Cu2MgO3 (Pmmn): theory against experiment

Néel temperature: calculated: r2SCAN meta-GGA 184 K; r2SCAN linear response, Monte Carlo 184 K | measured: 95 K
Volume: calculated: PET-OMat-S (machine-learned potential) 10.42 Å³/atom; DFT-LDA 9.327 Å³/atom; DFT (PBE) 10.45 Å³/atom; TM 9.826 Å³/atom; HSE06 hybrid DFT 10.07 Å³/atom; CHGNet 0.3.0 (machine-learned potential) 10.35 Å³/atom; r2SCAN+U 9.91 Å³/atom; r2SCAN meta-GGA 9.96 Å³/atom; AM05+U 9.854 Å³/atom; PET-OMAD-S (machine-learned potential) 9.929 Å³/atom; MACE-MPA-0 (machine-learned potential) 10.38 Å³/atom; HSE03 10.09 Å³/atom; r2SCAN+rVV10 9.8 Å³/atom; DFT (PBEsol) 9.929 Å³/atom | measured: 9.94 Å³/atom (diffraction)
Band gap: calculated: PBEsol+DMFT 2.55 eV; TM 0.00 eV; LDA+U 0.00 eV; DFT-LDA 0.00 eV; PBE+D3(BJ) 0.00 eV; PBEsol+SOC 0.00 eV; LAK 0.00 eV; N12 0.00 eV; DFT (PBE) 0.00 eV; HSE06 hybrid DFT 0.00 eV; DFT (PBEsol) 0.00 eV; revPBE+D3(BJ) 0.00 eV; r2SCAN+U 2.03 eV; r2SCAN meta-GGA 1.32 eV | measured: 1.0 eV